Simulation summary

orthorhombic yttrium nickelate was studied in PBE, where its rigidity modulus equals 71 GPa and its elastic modulus equals 188 GPa.
Within r2SCAN+rVV10, uranyl metaborate (space group C2/c, no. 15) is found to have a rigidity modulus of 36 GPa and an elastic modulus of 89 GPa.
TiFeP (space group Pnma) was studied in PBE, where its rigidity modulus equals 126.9 GPa and its elastic modulus equals 318 GPa.
Within PBE, LiMgPdSn (space group F4̄3m, no. 216) is found to have a rigidity modulus of 35 GPa and an elastic modulus of 91 GPa.
Gd4CBi2 (space group I4/mmm) was studied in r²SCAN, where its rigidity modulus equals 30 GPa and its elastic modulus equals 77 GPa.
Within r2SCAN+rVV10, Cs₂Tl₄Se₃ (space group P1̄, no. 2) is found to have a rigidity modulus of 7 GPa and an elastic modulus of 19 GPa.
EuAgIn (space group Imm2, no. 44) was studied in r²SCAN, where its rigidity modulus equals 21 GPa and its elastic modulus equals 55 GPa.
PrNi3Ge2 (space group P6/mmm) was studied in PBE, where its rigidity modulus equals 49.5 GPa and its elastic modulus equals 131 GPa.
Within r²SCAN, V3Re3RuSi (space group R3m) is found to have a rigidity modulus of 152 GPa and an elastic modulus of 390 GPa.
rubidium hexafluorosilicate (space group Fm3̄m, no. 225) was studied in r2SCAN+rVV10, where its rigidity modulus equals 10 GPa and its elastic modulus equals 27 GPa.
Within r2SCAN+rVV10, mercury(I) oxide (space group P2/c, no. 13) is found to have a rigidity modulus of 13 GPa and an elastic modulus of 35 GPa.
Na₂Nb₃B₁₂ (space group R3̄m, no. 166) was studied in PBE, where its rigidity modulus equals 89 GPa and its elastic modulus equals 224 GPa.
calcium carbonate-IIIb was studied in r²SCAN, where its rigidity modulus equals 31 GPa and its elastic modulus equals 80 GPa. In the lab, CaCO3 (R-3c) shows a shear modulus of 32.8 GPa (Brillouin spectroscopy) and a Young's modulus of 88.3 GPa (polycrystal, pressed powder compact, 8 um particles, extrapolated to zero porosity, beam bending).
Rb₅Nb₄VO₁₅ (space group P1, no. 1) was studied in r2SCAN+rVV10, where its rigidity modulus equals 26 GPa and its elastic modulus equals 68 GPa.
Within r²SCAN, cesium niobate (space group C2/m, no. 12) is found to have a rigidity modulus of 19 GPa and an elastic modulus of 53 GPa.
Within r²SCAN, NbVNi₂B₂ (space group Pmn2₁, no. 31) is found to have a rigidity modulus of 171 GPa and an elastic modulus of 425 GPa.